{"compound": "monoclinic C₈H₆Te₂", "space_group": "#14", "method": "HSE06+D3(BJ)", "enthalpy of formation [eV atom⁻¹]": 0.23}
{"compound": "chalcopyrite AgAlSe₂", "space_group": "#122", "system": "-0.5% biaxial strain in the (001) plane", "method": "AM05", "cell volume per atom [Å^3/atom]": 24.2, "lab value": "unstrained AgAlSe2 (I-42d): volume = 23.83 Å³/atom (diffraction)"}
{"compound": "trigonal BaMnOsO₆", "space_group": "#149", "system": "-4.5% biaxial strain in the (0001) plane, other dimensions held", "method": "PBEsol+U", "net magnetization [μ_B/atom]": 0.56}
{"compound": "rhombohedral Mn₃MoO₆", "space_group": "#148", "method": "HSE06", "remark": "doubtful: the result may have an error that comes from the set-up or the analysis", "power reflection coefficient at 589 nm [%]": 44.68, "589 nm refractive index": 2.449, "imaginary part of the refractive index at 589 nm": 2.411}
{"compound": "rhombohedral ordered Sn₀.₂₅Ge₀.₇₅Se", "space_group": "#166", "method": "SevenNet-0 (machine-learned potential)", "enthalpy of formation [eV atom⁻¹]": -0.25}
{"compound": "tetragonal Sr₃NiN₂O", "space_group": "#123", "system": "-0.75% biaxial strain in the (001) plane", "method": "PBEsol", "net magnetization [μ_B/atom]": 0.00}
{"compound": "Al2SeS", "space_group": "P-3m1", "method": "HSE06@PBE", "calculated band gap E_g [eV]": 1.98}
{"compound": "tetragonal MnRh₂Al", "space_group": "#123", "method": "PET-OMat-S (machine-learned potential)", "enthalpy of formation [eV atom⁻¹]": -0.68}
{"compound": "monoclinic Al₅GaPN₂Sb₃", "space_group": "#8", "method": "PBEsol", "N(E) within ~0.4 eV of E_F [states/eV per atom]": 0.140}
{"compound": "S", "space_group": "Pnnm", "system": "+3% biaxial strain in the (001) plane", "method": "r2SCAN+D3(BJ)", "cell volume per atom [Å^3/atom]": 26.8, "lab value": "unstrained S (Pnnm): volume = 26.05 Å³/atom (diffraction)"}
{"compound": "CrAsSiO", "space_group": "Pmmn", "system": "spins up-down-up-down", "method": "r2SCAN", "largest single-site spin moment (m_max) [μ_B]": 3.325, "total energy with respect to the solution started from parallel spins [meV per Cr atom]": -115.6}
{"compound": "monoclinic Zr₂N₂O", "space_group": "#12", "method": "r2SCAN", "length of lattice vector a [Å]": 13.69, "b [Å]": 3.298, "lattice parameter c [Å]": 8.237, "calculated density [g cm⁻³]": 6.170, "average nearest-neighbor distance [Å]": 2.142, "conventional-cell β [°]": 100.4}
{"compound": "monoclinic WSbBi", "space_group": "#12", "method": "r2SCAN+rVV10", "N(E) within ~0.2 eV of E_F [states/eV per atom]": 0.435}
{"compound": "tetragonal Sr₂SnO₄", "space_group": "#138", "method": "PBEsol", "median ħω of optical transitions [eV]": 8.412}
{"compound": "orthorhombic HoSCl", "space_group": "#59", "method": "LDA (VWN)", "net magnetization [μ_B/atom]": 1.33}
{"compound": "tetragonal Na₂MnSnTe₄", "space_group": "#81", "method": "PBEsol", "strong-absorption onset (α = 10 μm⁻¹) [eV]": 1.537, "power reflection coefficient at 589 nm [%]": 31.44, "589 nm refractive index": 3.080, "imaginary part of the refractive index at 589 nm": 1.150, "193 nm refractive index": 1.317, "imaginary part of the refractive index at 193 nm": 1.882}
{"compound": "orthorhombic H₅NCl₂", "space_group": "#44", "system": "+3.6% shear strain between [010] and [001]", "method": "r2SCAN+rVV10", "remark": "doubtful", "hole effective mass m_h* harmonically averaged over directions [m0]": 3.942}
{"compound": "tetragonal TiNbO₄", "space_group": "#119", "method": "PBEsol", "degree of spin polarisation around E_F [%]": 50.83, "largest single-site spin moment (m_max) [μ_B]": 0.385}
{"compound": "monoclinic Pb₃Zn₃S₂Se₄", "space_group": "#8", "method": "r2SCAN", "cell volume per atom [Å^3/atom]": 28.6}
{"compound": "Sr2RhCdN", "space_group": "P4/mmm", "system": "on the lattice of Sr2RhZnN", "method": "MS0", "N(E) within ~0.2 eV of E_F [states/eV per atom]": 0.358}
{"compound": "BaZrPd2Sb2", "space_group": "P-3m1", "system": "+1.5% biaxial strain in the (0001) plane", "method": "MS-PBEl", "N(E) within ~0.2 eV of E_F [states/eV per atom]": 0.541, "ΔE vs. the undeformed cell [meV per atom]": 6.092, "⟨σ_∥⟩ (tension positive) [GPa]": 2.490}
{"compound": "tetragonal K₂CaBr₄", "space_group": "#139", "method": "HSE06+BSE", "binding energy of the first direct exciton [eV]": 0.875, "lowest bright exciton energy [eV]": 4.387, "n_BSE(589 nm)": 1.845}
{"compound": "monoclinic Ga₃Al₂N₃P₂", "space_group": "#8", "method": "HSE06", "calculated E_g^dir [eV]": 1.090}
{"compound": "rhombohedral LuBiC₃N₆", "space_group": "#146", "method": "HLE16", "remark": "doubtful", "hole effective mass m_h* harmonically averaged over directions [m0]": 2.505}